First-principles data

NaBiSTe [No. 160] | DFT (LDA) | mean atomic volume 27 Å³/atom
Be₄CdTe₅ [No. 119], uniaxial strain ε = +0.8% along [001] | DFT-HSE06 | avg. transverse strain εT -0.246 %
Pb₇Se₆Te [No. 160] | DFT-PBEsol | reciprocal of the direction-averaged inverse hole effective mass 0.565 m_0
RbPbSbBr₅Cl [No. 1] | DFT-HSE06 (remark: doubtful: the cells may differ in a second way, such as a distortion that only some of them made, so their differences needn't come from the stated change) | mean atomic volume 41 Å³/atom
ordered Cs₀.₂₅Rb₀.₅K₀.₂₅H [No. 123], (001) plane strained biaxially by -4.5% | N12 | theoretical Eg^dir 2.239 eV
MgHgGe2As4 [I-4] | DFT-r2SCAN | formation energy from the elements -0.2 eV atom⁻¹
ordered Sn₀.₅Ge₃.₅C [No. 119], (100) plane strained biaxially by -1% | DFT-r2SCAN (remark: doubtful) | average DOS within approximately ±0.2 eV of the Fermi level 0.150 states/eV per atom
Ba₂CuAuO₄ [No. 123], (100) plane strained biaxially by -3% | SevenNet-0 (machine-learned potential) | mean atomic volume 17 Å³/atom
AgTlSe₂O₈ [No. 12] | r2SCAN0 | theoretical band gap 2.6 eV
InNi₂Si₂ [No. 139] | DFT-PBEsol (remark: without LO-TO splitting) | ω_max(Γ) 456 1/cm
SrZn₂N₂ [No. 164] | DFT-r2SCAN | theoretical Eg^dir 0.941 eV [experiment: band gap 1.6 eV (powder)]
AgCd₂InS₄ [No. 121], (001) plane strained biaxially by -4.5% | DFT (LDA) | E_strained − E_unstrained 16.49 meV/atom | half-trace of the in-plane stress tensor (compression negative) -2.511 GPa
Sc4P3Se [Pm-3m], on the lattice of Sc4As3Se | DFT-PBEsol | average DOS within approximately ±0.2 eV of the Fermi level 0.223 states/eV per atom
HfTeH₂ [No. 166] | rev-vdW-DF2 | theoretical Eg^dir 0.532 eV
Al6P2AsSb3 [P3m1] | r2SCAN+D3(BJ) | electron effective mass 0.38 m_0
Cr₃Al [No. 223] | SCAN | theoretical band gap 0.0 eV